TaSi5C6 in P3m1 | PET-MAD-S 1.6 (machine-learned potential) | Hill shear modulus 146.8 GPa | E_VRH 355.8 GPa | elastic stiffness c11 426.2 GPa | elastic stiffness c12 93.75 GPa | elastic stiffness c13 81.66 GPa | elastic stiffness c33 487.9 GPa
Ga₂O₃ (gallium sesquioxide) in R3m, no. 160 | DFT-r2SCAN | average volume per atom 10 Å³ per atom [experimental value: Ga2O3 (C2/m): volume = 10.44 Å³/atom (273 K, diffraction)]